formula  symmetry  case  experiment  method  remark  result
C₁₂O₁₂Ru₄S₄  #217  under an applied pressure of 1.5 GPa  -  DFT-HSE06  -  electron effective mass 2.53 mₑ
ScMnAsO  P4/nmm  spins up-down-up-down  -  DFT-PBEsol  -  cell volume per atom 14 Å³/atom
ZrTiPd₂Si₄  #6  biaxially strained by +0.75% in the (001) plane  -  PET-OMat-S (machine-learned potential)  -  cell volume per atom 16 Å³/atom
MgZr₃N₄  #221  -  -  WC  -  DOS within ~0.2 eV of EF 0.176 states/eV per atom
La₂PbHfO₆  #146  -  -  SevenNet-0 (machine-learned potential)  -  cell volume per atom 17 Å³/atom
SrLiSeF  #129  -  -  WC  -  cell volume per atom 19 Å³/atom
USbBi  P4/nmm  +3.6% biaxial strain in the (001) plane  -  DFT-r2SCAN  -  DOS within ~0.4 eV of EF 1.289 states/eV per atom; largest on-site spin moment 2.551 μ_B; strain-induced change in total energy 23.55 meV per atom; direction-averaged in-plane stress σip (positive for tension) 3.388 GPa
ScTaPt₄Ga₂  #187  under an applied pressure of 6 GPa  -  DFT-PBEsol  -  cell volume per atom 16 Å³/atom
manganese(II) nitride  #139  -  -  DFT-PBEsol  not the ground state  cell volume per atom 9 Å³/atom
Hf₃N₂  #167  -  -  MACE-MPA-0 (machine-learned potential)  -  formation energy -1.5 eV per atom
CuSn6Sb2  P-62m  -  -  DFT (LDA)  doubtful  DOS within ~0.2 eV of EF 0.462 states/eV per atom
Pd₈Li  #139  -  -  MACE-MPA-0 (machine-learned potential)  -  frequency of the lowest Γ-point optical mode (negative values denote imaginary frequencies) 91.06 cm-1
Ba₂IrCuO₆  #87  biaxially strained by +3% in the (100) plane  -  DFT-HSE06  doubtful  net magnetic moment μ 0.4 μB per atom
Au₂GaPb₂  #36  -2.25% [100] uniaxial strain  -  DFT-r2SCAN  -  cell volume per atom 26 Å³/atom
SrAu₂Sn₂  #129  -  -  DFT-PBEsol  doubtful  DOS within ~0.2 eV of EF 0.429 states/eV per atom
ScAg₂O₄  #88  -1.5% [001] uniaxial strain  -  DFT-r2SCAN  -  cell volume per atom 11 Å³/atom
NiPtSi₂  #26  -  -  rVV10  -  cell volume per atom 14 Å³/atom
RbMgCrCl6  P312  -  -  DFT-r2SCAN  doubtful: two programs disagree under PBEsol  electron effective mass 7.81 mₑ
CuAu-ordered InGaP2  P-4m2  -1.2% biaxial strain in the (001) plane  -  DFT-PBEsol  -  out-of-plane strain normal to (001) 1.183 %
ZrNbZn₆  #38  -  -  DFT-r2SCAN  -  volumetric mass density 7.669 g/cc; mean nearest-neighbor separation 2.759 angstrom; a-axis length 7.872 angstrom; b-axis length 5.636 angstrom; length of lattice vector c 16.88 angstrom
SrMn₂N₃  #63  -  -  DFT-r2SCAN  -  DOS within ~0.4 eV of EF 0.535 states/eV per atom
Ti₄Mn₃Fe  #123  -  -  PET-OMat-S (machine-learned potential)  -  compression modulus 161 GPa
Au₃Ag₄  #71  -  -  SevenNet-l3i5 (machine-learned potential)  -  shear modulus (VRH average) 19.88 GPa; polycrystalline Young's modulus (Hill) 56.28 GPa; polycrystalline Poisson's ratio ν (Hill average) 0.415; polycrystalline longitudinal sound velocity 3.199 km/s; polycrystalline shear wave velocity 1.217 km/s; θD from elastic constants 156.7 K
ZrAgPb  #139  -  -  SCAN  -  DOS within ~0.2 eV of EF 0.317 states/eV per atom
C₁₀H₈Br₂Fe  #4  under an applied pressure of 1 GPa  C10H8Br2Fe (P21) at ambient pressure: volume 11.53 Å³/atom (100 K, diffraction)  r2SCAN+D3(BJ)  -  cell volume per atom 11 Å³/atom
Li₄BaAs₂  #166  -  -  DFT-HSE06  -  calculated minimum vertical band gap 1.799 eV
Y₂IrPd₃  #166  -  -  PET-OMat-S (machine-learned potential)  without LO-TO splitting  ω_max(Γ) 261 cm-1
Pb₂ZrSnO₆  #25  biaxially strained by +2% in the (001) plane  -  evGW@r2SCAN  -  calculated electronic band gap 3.6 eV
Sr₃Ga₃Ge₂TaO₁₄  #150  -  -  r2SCAN+D3(BJ)  -  formation energy -2.6 eV per atom
CdPb₄Se₃Te₂  #8  -  -  r2SCAN+rVV10  -  cell volume per atom 30 Å³/atom
TaCo₂B  #14  -  -  DFT-HSE06  -  formation energy -0.2 eV per atom
Ti₃RhCo₄Ir₄  #10  -  -  PET-OMat-S (machine-learned potential)  -  formation energy -0.5 eV per atom